{"compound": "Sc2SbBi", "space_group": "No. 194", "method": "SevenNet-l3i5 (machine-learned potential)", "compression modulus [GPa]": 55}
{"compound": "CsSnF2Br", "space_group": "No. 8", "system": "+1.5% strain applied along the [010] axis", "method": "DFT-PBEsol", "a-axis lattice constant [Å]": 7.007, "lattice constant b [Å]": 7.239, "unit-cell edge length c [Å]": 6.003, "mass density [g/cm3]": 4.088, "mean nearest-neighbour (NN) spacing [Å]": 2.407, "shortest Sn–neighbor distance in the first coordination shell [Å]": 2.059}
{"compound": "LaTiGaGe2", "space_group": "No. 119", "method": "PET-OMat-S (machine-learned potential)", "E_f [eV atom⁻¹]": -0.58}
{"compound": "Sc4Ga3N7", "space_group": "No. 160", "system": "lattice parameters set to Sc4In3N7 values", "method": "HISS", "computed smallest direct gap [eV]": 2.865}
{"compound": "NiGe", "space_group": "P213", "method": "DFT-PBEsol", "E_f [eV atom⁻¹]": -0.23}
{"compound": "Ti2Pt2TlSb", "space_group": "No. 122", "method": "DFT (LDA)", "me* [m_0]": 0.75}
{"compound": "ordered In0.25Ga0.75P0.5Sb0.5", "space_group": "No. 38", "method": "DFT-PBEsol", "shear modulus (VRH average) [GPa]": 33.15, "E_Hill [GPa]": 84.06, "ν (Hill average)": 0.268, "Vickers hardness (empirical model) [GPa]": 5.006, "isotropic aggregate VP [km/s]": 4.515, "S-wave velocity of the polycrystalline material [km/s]": 2.543}
{"compound": "K2InCoO4", "space_group": "No. 8", "method": "PET-OMat-S (machine-learned potential)", "highest zone-center phonon frequency of the computed cell [cm^-1]": 575.5}
{"compound": "LaCuZn2Ge", "space_group": "No. 42", "method": "DFT-PBEsol", "a-axis lattice constant [Å]": 5.904, "lattice constant b [Å]": 5.917, "unit-cell edge length c [Å]": 10.43, "mass density [g/cm3]": 7.397, "mean nearest-neighbour (NN) spacing [Å]": 2.565, "average distance between Cu and its 5 nearest neighbours [Å]": 2.442}
{"compound": "Rb2KTeF", "space_group": "No. 123", "method": "DFT-PBEsol", "computed bandgap energy [eV]": 2.10}
{"compound": "B4N3P", "space_group": "No. 8", "method": "GFN1-xTB (tight binding)", "compression modulus [GPa]": 293}
{"compound": "CaCd2Sb2", "space_group": "No. 12", "observed": "CaCd2Sb2 (P-3m1): volume = 28.44 Å³/atom (diffraction)", "method": "DFT-PBEsol", "V/N [Å^3/atom]": 27.9}
{"compound": "Ta4W", "space_group": "No. 166", "system": "-4.5% strain applied along the [11-20] axis", "method": "MACE-MPA-0 (machine-learned potential)", "V/N [Å^3/atom]": 17.6}
{"compound": "Cu2ZnCl4", "space_group": "No. 121", "method": "DFT (r2SCAN)", "computed smallest direct gap [eV]": 1.722}
{"compound": "Zr3C2Si", "space_group": "No. 194", "method": "DFT-PBEsol", "ρ(300 K) [uOhm cm]": 22.0}
{"compound": "SnGeSi4", "space_group": "No. 156", "method": "GFN1-xTB (tight binding)", "shear modulus (VRH average) [GPa]": 33.63, "E_Hill [GPa]": 87.58, "elastic tensor component C11 [GPa]": 119.5, "elastic tensor component C12 [GPa]": 50.69, "elastic tensor component C13 [GPa]": 45.15, "elastic tensor component C33 [GPa]": 145.0}
{"compound": "α-B", "system": "biaxially strained by -2.4% in the (0001) plane", "observed": "unstrained B (R-3m): volume = 7.32 Å³/atom (diffraction)", "method": "DFT (r2SCAN)", "V/N [Å^3/atom]": 6.9}
{"compound": "RbZnScBr6", "space_group": "No. 149", "method": "r2SCAN+D3(BJ)+SOC", "E_f [eV atom⁻¹]": -1.82}
{"compound": "Sn2SO2", "space_group": "No. 8", "method": "r2SCAN+rVV10", "V/N [Å^3/atom]": 19.0}
{"compound": "SrSc2Se4", "space_group": "No. 227", "method": "B1WC", "computed smallest direct gap [eV]": 2.687}
{"compound": "Cu2MgSiTe4", "space_group": "No. 82", "method": "PET-MAD-S 1.6 (machine-learned potential)", "V/N [Å^3/atom]": 27.8}
{"compound": "Co2TiSi2", "space_group": "No. 139", "method": "vdW-DF3-opt2", "computed bandgap energy [eV]": 0.00}
{"compound": "BaCaGa", "space_group": "No. 107", "method": "PBEsol+SOC", "mean density of states in a window of roughly ±0.2 eV centred on EF [states/eV per atom]": 0.771, "⟨vF⟩ [10⁵ m/s]": 3.939}
{"compound": "RbYS2", "space_group": "No. 194", "system": "ε_biax = +2.25% in the (10-10) plane, all other strains zero", "method": "PET-OMat-S (machine-learned potential)", "lowest ω_opt(Γ) (< 0 if imaginary) [cm^-1]": 37.50}